First-principles data

[r2SCAN+rVV10] RuAuSb6 [C2/m, no. 12], neutral Ru vacancy: M_tot(with vacancy) − M_tot(pristine) = 0.00 Bohr magnetons
[r2SCAN+rVV10] Fe4AlGe [P3m1, no. 156]: calculated bandgap = 0.0 eV
[r2SCAN] YNi6Si4(30-31) slab [P-6m2, no. 187], NM calculation: surface energy = 1.9 J/m2
[r2SCAN+rVV10] YZr2Sn [Cmcm, no. 63]: calculated density = 6.36 g/cm3, E_hull (compound itself excluded from the hull) = -10 meV/atom, E_coh = 5.50 eV atom⁻¹, DOS at E_F = 0.50 per eV per atom
[r2SCAN] CuAl8Si7O28(10-1) slab [P1, no. 1]: surface energy = 1.0 J/m2
[HSE06] cubic lutetium(III) oxide: calculated minimum direct band gap = 5.39 eV; vs observed: band gap 5.79 eV (optical spectra)
[DD-RSH-CAM with spin-orbit coupling] Ge2Se3 [P2_1/c, no. 14]: calculated bandgap = 2.1 eV; vs observed: Ge2Se3 (amorphous): optical gap 1.8 eV
[r2SCAN] laurionite-type strontium hydroxide iodide(100) slab: surface energy = 0.3 J/m2